First-principles data

According to r2SCAN+rVV10, orthorhombic ZnNiAsBr (space group #59) has an average volume per atom of 21.2 Å³/atom.
According to r²SCAN, tetragonal AuCa4Sb3 (space group #122) has an average volume per atom of 28.7 Å³/atom.
According to r²SCAN, tetragonal AlCu4Li2AsCl (space group #129) has an average volume per atom of 14.5 Å³/atom.
According to r²SCAN, orthorhombic Sn3Ga2Sr (space group #62) has an average volume per atom of 28.0 Å³/atom.
At the r²SCAN level, CeTiGe2 (space group P21/m) shows an average volume per atom of 21.1 Å³/atom.
At the r2SCAN+U+rVV10 level, triclinic Cu6Si8CO22F4 (space group #2) shows an average volume per atom of 12.7 Å³/atom.
At the r²SCAN level, MnAl2VSe5 (space group P3m1) shows an average volume per atom of 23.2 Å³/atom.
At the r²SCAN level, monoclinic MnGeSi2N5 (space group #8) shows an average volume per atom of 10.1 Å³/atom.
According to r2SCAN+rVV10, triclinic SnPtO (space group #2) has an average volume per atom of 15.0 Å³/atom.
According to r2SCAN+U+rVV10, monoclinic VYI5 (space group #12) has an average volume per atom of 36.9 Å³/atom.
According to r2SCAN+rVV10, RuAu3P3 (space group P-31m) has an average volume per atom of 16.1 Å³/atom.
At the r2SCAN+U level, orthorhombic MnNi2Mg4O8 (space group #59) shows an average volume per atom of 9.7 Å³/atom.
According to r²SCAN, monoclinic Co2Rb6O7 (space group #14) has an average volume per atom of 20.3 Å³/atom.
According to r²SCAN, tetragonal V5Ba2Sb5 (space group #87) has an average volume per atom of 29.3 Å³/atom.
In the lab, RbPO3 (P21/c) shows a volume of 16.50 Å³/atom (diffraction). According to r²SCAN, triclinic RbPO3 (space group #1) has an average volume per atom of 17.1 Å³/atom.
At the HSE level, rhombohedral Sc3FeCu2O7 (space group #160) shows an average volume per atom of 12.2 Å³/atom.
Experimentally, CuB2O4 (I-42d) has a volume of 8.90 Å³/atom (diffraction). At the r2SCAN+U level, tetragonal CuB2O4 (space group #141) shows an average volume per atom of 10.2 Å³/atom.
Experimentally, Ag2GeS3 (Cmc21) has a volume of 22.06 Å³/atom (diffraction). At the r2SCAN+rVV10 level, orthorhombic Ag2GeS3 (space group #36) (nonmagnetic calculation) shows an average volume per atom of 21.9 Å³/atom.
At the r²SCAN level, monoclinic VTi2N3 (space group #13) shows an average volume per atom of 9.3 Å³/atom.
At the r²SCAN level, orthorhombic Be9BO9N (space group #25) shows an average volume per atom of 6.7 Å³/atom.
According to r²SCAN, trigonal Ta5N3 (space group #157) has an average volume per atom of 12.7 Å³/atom.
At the r²SCAN level, tetragonal SnGa2Fe (space group #123) shows an average volume per atom of 18.6 Å³/atom.
At the r2SCAN+U level, orthorhombic TiAgO2 (space group #31) shows an average volume per atom of 12.7 Å³/atom.
At the r²SCAN level, monoclinic Cr4Nb2C3 (space group #12) shows an average volume per atom of 12.3 Å³/atom.
At the r²SCAN level, trigonal Co7Mn3Dy2 (space group #164) shows an average volume per atom of 14.2 Å³/atom.
At the r2SCAN+rVV10 level, monoclinic MoSi2O7 (space group #4) shows an average volume per atom of 13.0 Å³/atom.
According to r2SCAN+U, CaFe4V2O12 (space group R3m) has an average volume per atom of 12.4 Å³/atom.
According to r²SCAN, triclinic Sr2MgO6S (space group #2) has an average volume per atom of 13.1 Å³/atom.
Measurements on Li2BeF4 (R-3) find a volume of 10.82 Å³/atom (diffraction). According to r2SCAN+rVV10, Li2BeF4 (space group R-3) has an average volume per atom of 10.6 Å³/atom.
According to r²SCAN, orthorhombic PaThAcO6 (space group #44) has an average volume per atom of 14.8 Å³/atom.
According to r²SCAN, Ni11Sb (space group P4/nmm) has an average volume per atom of 12.1 Å³/atom.
At the r²SCAN level, orthorhombic VMgCuCaSe4 (space group #62) shows an average volume per atom of 20.8 Å³/atom.